When MgF₂ (R3̄m) is calculated with HSE06@PBE, the calculated bandgap is 8.94 eV. Measurements on MgF2 (P42/mnm) find a band gap of 12.4 eV (reflectance).
We ran HSE06@PBE on ZnCaCs₂Br₆ (Fm3̄m) and found that its calculated bandgap is 3.66 eV.